DFT-LDA predicts that WC-type niobium nitride (space group #187) has a density of electronic states g(E) within roughly 0.2 eV on either side of the Fermi level of 0.124 states/eV per atom, a ħω_p (directional average) of 1.839 eV, a free-carrier plasma energy in the ab plane of 1.949 eV, a (ρλ)_avg over directions of 49.41 10⁻¹⁶ Ω m², a basal-plane ρλ of 44.29 10⁻¹⁶ Ω m² and a ρ × λ parallel to the c axis of 64.26 10⁻¹⁶ Ω m². Experimentally, NbN (Fm-3m) has a plasma energy of 10.6 eV (film, ellipsometry) and a plasma energy of 7.17 eV (film, 295 K, Drude-Lorentz fit to published optical spectra).
DFT-LDA gives titanium nitride (space group #225) (constrained to the HfN lattice) a density of electronic states g(E) within roughly 0.2 eV on either side of the Fermi level of 0.527 states/eV per atom, a mean Fermi speed of 5.935 10⁵ m/s, a Voigt–Reuss–Hill shear modulus of 112.2 GPa, an E_VRH of 255.6 GPa, a single-crystal elastic constant C11 of 224.6 GPa and a single-crystal elastic constant C12 of 64.79 GPa. In the lab, unstrained TiN (Fm-3m) shows a Young's modulus of 350 GPa. In the lab, unstrained TiN (cubic, Fm-3m) shows a shear modulus of 192 GPa, a C11 of 625 GPa and a C12 of 165 GPa.
SCAN gives ScAuGe (space group #186) (remark: doubtful) a density of electronic states g(E) within roughly 0.2 eV on either side of the Fermi level of 0.135 states/eV per atom.
GGA-PBEsol gives Sc2Al (space group #194) a density of electronic states g(E) within roughly 0.2 eV on either side of the Fermi level of 1.248 states/eV per atom, a ħω_p (directional average) of 3.081 eV, a free-carrier plasma energy in the ab plane of 2.589 eV, an unscreened plasma frequency along c of 3.882 eV, a (ρλ)_avg over directions of 12.78 10⁻¹⁶ Ω m² and a basal-plane ρλ of 17.98 10⁻¹⁶ Ω m².
DFT-LDA predicts that L21 ScCu2In has a density of electronic states g(E) within roughly 0.2 eV on either side of the Fermi level of 0.346 states/eV per atom, a mean Fermi speed of 6.168 10⁵ m/s, a Voigt–Reuss–Hill shear modulus of 55.32 GPa, an E_VRH of 144.4 GPa, a single-crystal elastic constant C11 of 162.3 GPa and a single-crystal elastic constant C12 of 104.4 GPa.
r²SCAN predicts that WMoB (space group #156) (constrained to the WMoC lattice) has a density of electronic states g(E) within roughly 0.2 eV on either side of the Fermi level of 0.363 states/eV per atom, a mean Fermi speed of 6.293 10⁵ m/s, a ħω_p (directional average) of 5.720 eV, a free-carrier plasma energy in the ab plane of 5.189 eV, an unscreened plasma frequency along c of 6.657 eV and a (ρλ)_avg over directions of 10.20 10⁻¹⁶ Ω m².
r²SCAN predicts that CaPd (space group #221) (constrained to the CaCd lattice) has a density of electronic states g(E) within roughly 0.2 eV on either side of the Fermi level of 0.388 states/eV per atom, a mean Fermi speed of 7.141 10⁵ m/s, a Voigt–Reuss–Hill shear modulus of 10.92 GPa, an E_VRH of 26.53 GPa, a single-crystal elastic constant C11 of 38.72 GPa and a single-crystal elastic constant C12 of 3.91 GPa.
DFT-LDA predicts that YAg2In (space group #225) has a density of electronic states g(E) within roughly 0.2 eV on either side of the Fermi level of 0.331 states/eV per atom and a mean Fermi speed of 7.411 10⁵ m/s.
r²SCAN gives Heusler NbNi2Ga (space group Fm-3m) a density of electronic states g(E) within roughly 0.2 eV on either side of the Fermi level of 0.556 states/eV per atom and a mean Fermi speed of 3.599 10⁵ m/s.
r²SCAN predicts that CdPd (space group #187) has a density of electronic states g(E) within roughly 0.2 eV on either side of the Fermi level of 0.364 states/eV per atom, a mean Fermi speed of 8.650 10⁵ m/s, a ħω_p (directional average) of 6.807 eV, a free-carrier plasma energy in the ab plane of 6.519 eV, an unscreened plasma frequency along c of 7.347 eV and a (ρλ)_avg over directions of 10.26 10⁻¹⁶ Ω m².
rVV10 predicts that ZrIn (space group P4/nmm) (on the lattice of ZrAg) has a density of electronic states g(E) within roughly 0.2 eV on either side of the Fermi level of 1.282 states/eV per atom and a mean Fermi speed of 2.828 10⁵ m/s.
r²SCAN gives NbW2CN2 (space group #187) a density of electronic states g(E) within roughly 0.2 eV on either side of the Fermi level of 0.285 states/eV per atom, a Voigt–Reuss–Hill shear modulus of 250.4 GPa, an E_VRH of 616.0 GPa, a single-crystal elastic constant C11 of 704.5 GPa, a single-crystal elastic constant C12 of 201.0 GPa and a single-crystal elastic constant C13 of 190.9 GPa.
rev-vdW-DF2 predicts that alpha′-Ag3In (space group #221) (remark: doubtful) has a density of electronic states g(E) within roughly 0.2 eV on either side of the Fermi level of 0.293 states/eV per atom.
GGA-PBEsol gives B19 MoPt (remark: doubtful: the average over energy may be far from the value at the Fermi level itself, and can even change the other way) a density of electronic states g(E) within roughly 0.2 eV on either side of the Fermi level of 0.711 states/eV per atom.
r²SCAN gives HfNi2Si2 (space group #139) a density of electronic states g(E) within roughly 0.2 eV on either side of the Fermi level of 0.490 states/eV per atom.
GGA-PBEsol predicts that TiNbN2 (space group #164) has a density of electronic states g(E) within roughly 0.2 eV on either side of the Fermi level of 0.377 states/eV per atom, a Voigt–Reuss–Hill shear modulus of 166.4 GPa, an E_VRH of 424.6 GPa, a single-crystal elastic constant C11 of 586.1 GPa, a single-crystal elastic constant C12 of 193.7 GPa and a single-crystal elastic constant C13 of 159.6 GPa.